We ran PET-OMat-S (machine-learned potential) on ordered Rb₀.₅Na₀.₅ (Pm-3m, No. 221) and found that its mean atomic volume is 62 Å³/atom.
When v_{Fe} (q = 0) in half-Heusler TaFeSb (24-atom cell, from the pure elements) is calculated with SevenNet-l3i5 (machine-learned potential), the formation energy is 1.9 eV.
When v_{In} (q = 0) in chalcopyrite silver indium selenide (I-42d, No. 122) (32-atom cell) is calculated with r²SCAN, the average outward relaxation of the first-neighbor shell around the defect is -0.160 angstrom and the largest atomic shift in the host crystal is 0.237 angstrom.
We ran PBE+D3 on Mg_{Zn} (q = 0) in ordered Mg₀.₅Cd₀.₂₅Zn₀.₂₅O (Pm, No. 6) (32-atom cell, from the pure elements) (remark: doubtful: it includes the strain energy of another functional's geometry) and found that its formation energy is -2.2 eV.
When the (100) face of TiNiSi₂ (Pmn2₁, No. 31) (3.8 Å film) is calculated with PBEsol, the electron work function is 4.6 eV.
When v_{Ti} (q = 0) in titanium orthosilicate (F-43m, No. 216) (24-atom cell) is calculated with PBEsol, the calculated largest energy gap near the Fermi level is 2.846 eV and the calculated electronic gap between occupied and empty levels is 0.204 eV.
We ran PBE on Hg_{Ag} in CsKAgScCl₆ (F-43m, No. 216) (1 in 4) (remark: doubtful) and found that its ΔE_sub is 1.0 eV.
When the (100) face of Ti₂Ni₂In (P4₂/mnm, No. 136) (3.4 Å film) is calculated with PBEsol, the mean NN distance is 2.413 angstrom, the geometric slab thickness excluding atomic radii is 1.796 angstrom and the minimum atomic pair distance r_min is 2.350 angstrom.
We ran PET-OMat-S+D3(BJ) (machine-learned potential) on P_{Se} (site 7 of 7) in ordered W₀.₅Mo₀.₅S₀.₂₅Se₁.₇₅ (Cm, No. 8) (1 in 14) and found that its ΔE_sub is 1.0 eV.
When La_{Ca} in CaMg₂ (P6₃/mmc, No. 194) (1 in 12) is calculated with PW91 (remark: doubtful: it includes the strain energy of another functional's geometry), the ΔE_sub is 0.0 eV.
In experiments on Ga2O3 (C2/m), the smallest direct gap is 4.9 eV (β, ARPES). When β-gallium oxide is calculated with revPBE, the calculated direct band gap is 2.361 eV.
We ran r2SCAN+D3(BJ) on NbW3S4Se4 (Cm) and found that its DOS near E_F (about ±0.4 eV) is 0.322 states/eV per atom.
When the (100) face of Pb₄SnS₅ (I4/mmm, No. 139) (8.5 Å film) is calculated with PBE, the E_vac − E_VBM is 4.5 eV.
When Bi_{Ti} in a sheet of ordered Zr₀.₅Ti₀.₅PCl (1 in 6) is calculated with r²SCAN, the total spin magnetic moment of the cell is 1 μ_B and the highest spin moment of any atom is 0.090 μ_B.
Measurements on SiO2 (amorphous) find an ionisation energy of 9.4 eV. We ran PBE on the (0001) face of low quartz (silica) (9.1 Å film) and found that its E_vac − E_VBM is 8.3 eV.
In the lab, bulk PtTe (R-3m) shows a band gap of 0 eV (a metal, no gap). When the (11-20) face of PtTe (R-3m, No. 166) (5.9 Å film) is calculated with PBE, the calculated band-gap energy is 0.0 eV.
When Zn₄S₃O (P-43m, No. 215) is calculated with PBE, the theoretical density is 4.322 g/cc, the mean NN distance is 2.173 angstrom, the lattice parameter a is 5.236 angstrom, the average distance from O to its 4 nearest neighbors is 2.074 angstrom and the average distance from S to its 4 nearest neighbors is 2.339 angstrom.
When a sheet of BiSbSeTe₂ (C2/m, No. 12) (1 layer) is calculated with HSE06, the calculated band-gap energy is 1.1 eV.
We ran LDA on a sheet of ordered W₀.₅Mo₀.₅O₃ (Amm2, No. 38) (1 layer) and found that its cleavage energy is 0.4 J m-2.
We ran LDA on Ag_{Ir} in CsCl-type IrGa (Pm-3m, No. 221) (1 in 16) and found that its calculated electronic gap between occupied and empty levels is 0.000 eV.
When Se_{Br} in a sheet of ordered YCI₀.₅Br₀.₅ (1 in 4) is calculated with r²SCAN (remark: doubtful: it includes the strain energy of another functional's geometry), the ΔE_sub is 0.9 eV.
When the (11-20) face of potassium lutetium sulfide (R-3m, No. 166) (6.0 Å film) is calculated with r²SCAN, the CBM depth below vacuum is 2.2 eV.
When a (100) film of hafnium oxide (about 9 Å thick) is calculated with HSE06, the calculated direct band gap is 4.605 eV.
When TiNb5W2C4 (Pm) is calculated with PBE, the DOS near E_F (about ±0.4 eV) is 0.429 states/eV per atom.